Calculated properties

Calculations on hexagonal ZnMoN2 [P-6m2] with PBEsol yield a volume of 9.8 Å³/atom.

Calculations on orthorhombic iron tetraboride (+3% biaxial strain in the (001) plane, other dimensions held) with PET-OMat-S (machine-learned potential) yield an energy relative to the unstrained cell of 26.23 meV/atom and a mean in-plane stress, positive in tension of 18.04 GPa.

Calculations on rhombohedral WHf3S4Se4 [R3m] with r2SCAN yield a lattice constant a of 7.440 Å, a lattice constant c of 17.32 Å, a density of 6.981 g/cm³ and a mean distance to the nearest neighbour of 2.523 Å.

With r2SCAN+D3(BJ), we obtain for monoclinic Hf2TiTe6 [C2/m] a density of states within about 0.2 eV of the Fermi level of 0.286 states/eV per atom.

With PET-OMat-S (machine-learned potential), we obtain for monoclinic Ir3Co4Ru [Cm] an energy of formation of 0.06 eV/atom.

Calculations on VMoNi8 [P4/m] with HSE06 yield a calculated band gap of 0.00 eV.

With PBEsol+DMFT, we obtain for orthorhombic Nb2CoNi3 [Cmmm] a largest lasting moment of a d shell in the paramagnet of 0.163 μB, a largest instantaneous moment of a d shell of 1.751 μB and a mass enhancement of the quasiparticles of 1.311.

Calculations on monoclinic V5Se2S2 [C2/m] (+3.6% biaxial strain in the (001) plane) with HSE06 yield a density of states within about 0.2 eV of the Fermi level of 0.424 states/eV per atom, an energy relative to the unstrained cell of 29.83 meV/atom and a mean in-plane stress, positive in tension of 8.213 GPa.

Calculations on Sb [P4/mmm] with r2SCAN yield a volume of 29.4 Å³/atom. Experimentally, Sb (R-3m) has a volume of 29.96 Å³/atom (4 K, diffraction).

Calculations on tetragonal Ca2AgCuS2F2 [P-4m2] (on the lattice of Sr2AgCuS2F2) with r2SCAN yield a mean electron mass of 0.33 m_e.

Calculations on tetragonal LaLi2Au3 [P4/mmm] with r2SCAN (remark: doubtful: the cell isn't fully relaxed) yield a density of states within about 0.2 eV of the Fermi level of 0.538 states/eV per atom.

With r2SCAN, we obtain for Mo2GaC MAX phase [P63/mmc] (-0.75% uniaxial strain along [11-20]) a volume of 13.2 Å³/atom.